Computed values

According to the learned potential PET-OMATPES, at its own relaxed structure and not DFT's, hexagonal Hf7 Ni4 Sn3 (space group P6₃/mmc, hexagonal) has an equilibrium volume predicted by a machine-learned interatomic potential of 18.40 Å³/atom, a formation energy ΔEf with structures relaxed and evaluated by a machine-learned interatomic potential of -0.341 eV atom⁻¹ and a MLIP energy above competing phases (MLIP-relaxed structures) of 200 meV atom⁻¹.
According to the learned potential PET-OMATPES, at its own relaxed structure and not DFT's, MgV2Te2Se (space group Ama2) has an equilibrium volume predicted by a machine-learned interatomic potential of 22.78 Å³/atom, a formation energy ΔEf with structures relaxed and evaluated by a machine-learned interatomic potential of -0.818 eV atom⁻¹ and a MLIP energy above competing phases (MLIP-relaxed structures) of 55 meV atom⁻¹.
At the the learned potential PET-OMat, at its own relaxed structure and not DFT's level, orthorhombic Ga1 Sb2 Sm1 (space group C222₁, orthorhombic) shows an equilibrium volume predicted by a machine-learned interatomic potential of 26.62 Å³/atom, a formation energy ΔEf with structures relaxed and evaluated by a machine-learned interatomic potential of -0.624 eV atom⁻¹ and a MLIP energy above competing phases (MLIP-relaxed structures) of 32 meV atom⁻¹. When it is measured, the volume is 25.77 Å³/atom (295 K, diffraction).
At the the learned potential PET-MAD, at its own relaxed structure and not DFT's level, hexagonal Au2 Pd1 Te3 (space group P6₃/mcm, hexagonal) shows an equilibrium volume predicted by a machine-learned interatomic potential of 24.06 Å³/atom, a formation energy ΔEf with structures relaxed and evaluated by a machine-learned interatomic potential of -0.051 eV atom⁻¹ and a MLIP energy above competing phases (MLIP-relaxed structures) of 155 meV atom⁻¹.
According to the learned potential PET-OMATPES, at its own relaxed structure and not DFT's, Li2Co2P3O11 (space group P1) has an equilibrium volume predicted by a machine-learned interatomic potential of 11.68 Å³/atom, a formation energy ΔEf with structures relaxed and evaluated by a machine-learned interatomic potential of -2.128 eV atom⁻¹ and a MLIP energy above competing phases (MLIP-relaxed structures) of 41 meV atom⁻¹.
According to the learned potential PET-MAD, at its own relaxed structure and not DFT's, In3GeSbSe3 (space group Pm) has an equilibrium volume predicted by a machine-learned interatomic potential of 30.67 Å³/atom, a formation energy ΔEf with structures relaxed and evaluated by a machine-learned interatomic potential of -0.450 eV atom⁻¹ and a MLIP energy above competing phases (MLIP-relaxed structures) of 62 meV atom⁻¹.
According to the learned potential PET-OMATPES, at its own relaxed structure and not DFT's, tetragonal As4 Fe2 Ge1 K2 (space group P4₂/mcm, tetragonal) has an equilibrium volume predicted by a machine-learned interatomic potential of 24.83 Å³/atom, a formation energy ΔEf with structures relaxed and evaluated by a machine-learned interatomic potential of -0.197 eV atom⁻¹ and a MLIP energy above competing phases (MLIP-relaxed structures) of 164 meV atom⁻¹.
At the the learned potential PET-MAD, at its own relaxed structure and not DFT's level, tetragonal Ag1 Au1 S2 (space group P4̄n2, tetragonal) shows an equilibrium volume predicted by a machine-learned interatomic potential of 20.46 Å³/atom, a formation energy ΔEf with structures relaxed and evaluated by a machine-learned interatomic potential of -0.065 eV atom⁻¹ and a MLIP energy above competing phases (MLIP-relaxed structures) of 52 meV atom⁻¹.
According to the learned potential PET-MAD, at its own relaxed structure and not DFT's, hexagonal I3 Sr2 (space group P6₃mc, hexagonal) has an equilibrium volume predicted by a machine-learned interatomic potential of 39.43 Å³/atom, a formation energy ΔEf with structures relaxed and evaluated by a machine-learned interatomic potential of -1.744 eV atom⁻¹ and a MLIP energy above competing phases (MLIP-relaxed structures) of 27 meV atom⁻¹.
According to the learned potential PET-OMATPES, at its own relaxed structure and not DFT's, rhombohedral Co15 La2 W2 (space group R3̄m, rhombohedral) has an equilibrium volume predicted by a machine-learned interatomic potential of 13.51 Å³/atom, a formation energy ΔEf with structures relaxed and evaluated by a machine-learned interatomic potential of 0.054 eV atom⁻¹ and a MLIP energy above competing phases (MLIP-relaxed structures) of 91 meV atom⁻¹.
According to the learned potential PET-OMATPES, at its own relaxed structure and not DFT's, tetragonal Ba1 O6 Pa1 U1 (space group P4/nmm, tetragonal) has an equilibrium volume predicted by a machine-learned interatomic potential of 17.83 Å³/atom, a formation energy ΔEf with structures relaxed and evaluated by a machine-learned interatomic potential of -3.676 eV atom⁻¹ and a MLIP energy above competing phases (MLIP-relaxed structures) of 23 meV atom⁻¹.
According to the learned potential PET-MAD, at its own relaxed structure and not DFT's, tetragonal Ga2 Pt1 Ti2 (space group I4/mmm, tetragonal) has an equilibrium volume predicted by a machine-learned interatomic potential of 15.71 Å³/atom, a formation energy ΔEf with structures relaxed and evaluated by a machine-learned interatomic potential of -0.490 eV atom⁻¹ and a MLIP energy above competing phases (MLIP-relaxed structures) of 274 meV atom⁻¹.
At the the learned potential PET-MAD, at its own relaxed structure and not DFT's level, monoclinic Bi1 La1 Mg2 O6 (space group C2/m, monoclinic) shows an equilibrium volume predicted by a machine-learned interatomic potential of 14.39 Å³/atom, a formation energy ΔEf with structures relaxed and evaluated by a machine-learned interatomic potential of -2.404 eV atom⁻¹ and a MLIP energy above competing phases (MLIP-relaxed structures) of 95 meV atom⁻¹.
At the the learned potential PET-OMATPES, at its own relaxed structure and not DFT's level, rhombohedral Fe1 Mn2 Mo1 O6 (space group R3, rhombohedral) shows an equilibrium volume predicted by a machine-learned interatomic potential of 10.67 Å³/atom, a formation energy ΔEf with structures relaxed and evaluated by a machine-learned interatomic potential of -1.918 eV atom⁻¹ and a MLIP energy above competing phases (MLIP-relaxed structures) of 51 meV atom⁻¹.
At the the learned potential PET-MAD, at its own relaxed structure and not DFT's level, monoclinic Cl1 I7 Nb2 (space group Cc, monoclinic) shows an equilibrium volume predicted by a machine-learned interatomic potential of 39.82 Å³/atom, a formation energy ΔEf with structures relaxed and evaluated by a machine-learned interatomic potential of -0.648 eV atom⁻¹ and a MLIP energy above competing phases (MLIP-relaxed structures) of 62 meV atom⁻¹.